1. Nb2MoS2Se4 (P3m1): r²SCAN+D3(BJ) volume 21.2 Å³/atom
2. ReFe (Pmma): PET-OMat-S (machine-learned potential) volume 12.7 Å³/atom
3. Cd3SSe2 (P3m1): DFT (PBEsol) volume 27.1 Å³/atom
4. In2O3 (C2/m): DFT (PBEsol) volume 13.2 Å³/atom; vs measured: In2O3 (R-3c): volume 12.61 Å³/atom (diffraction)
5. LiCu4S4 (P-3m1): DFT (PBEsol) volume 15.4 Å³/atom
6. GdSbO4 (P2/c): PET-OMat-S (machine-learned potential) volume 13.4 Å³/atom
7. PtIn2GeO6 (R3), +1.2% uniaxial strain along [0001]: DFT (LDA) volume 11.6 Å³/atom
8. Ca5PdAg4 (P4/mmm), -0.5% uniaxial strain along [100]: r²SCAN+SOC volume 24.2 Å³/atom
9. hcp Y (P63/mmc): DFT (r2SCAN) volume 33.4 Å³/atom; vs measured: volume 33.01 Å³/atom (diffraction)
10. Zr2Sn (Pnma): PET-MAD-S 1.6 (machine-learned potential) volume 22.4 Å³/atom
11. CeGa (Cmcm): DFT (PBEsol) volume 24.1 Å³/atom
12. Cs2RbTl3I6 (C2/m): DFT (r2SCAN) volume 49.8 Å³/atom
13. Sc6Fe3Zn3BC2 (C2/m): DFT (PBEsol) volume 14.9 Å³/atom
14. cubic BaTiO3 (Pm-3m), -1.6% biaxial strain in the (001) plane: DFT (r2SCAN) volume 12.5 Å³/atom; vs measured: unstrained BaTiO3 (Pm-3m): volume 12.86 Å³/atom (diffraction)
15. P (R-3m), +2.4% uniaxial strain along [0001]: vdW-DF2 volume 30.1 Å³/atom; vs measured: unstrained P (Cmce): volume 19.03 Å³/atom (293 K, diffraction)
16. Mo2Ag2CoAl3 (P4mm): PET-OMat-S (machine-learned potential) volume 15.3 Å³/atom
17. Nb3Cr2Mo3 (Immm): DFT (r2SCAN) volume 15.5 Å³/atom
18. VCr2AlB4 (Pmmm): SevenNet-l3i5 (machine-learned potential) volume 8.9 Å³/atom
19. CoPt5Zn4 (P4/mmm), +1% biaxial strain in the (001) plane: SevenNet-0 (machine-learned potential) volume 14.6 Å³/atom
20. filled β-cristobalite-type CsTaN2: PET-OMat-S (machine-learned potential) volume 22.5 Å³/atom
21. MgZrNi2Sb2 (R3m): DFT (LDA) volume 17.8 Å³/atom
22. AgIn5 (I4/mcm), at 3 GPa: r²SCAN+D3(BJ) volume 23.1 Å³/atom
23. SnSi7C3Ge5 (R3m): DFT (r2SCAN) volume 17.7 Å³/atom
24. CdZnTe2 (Fdd2): DFT (PBEsol) volume 30.9 Å³/atom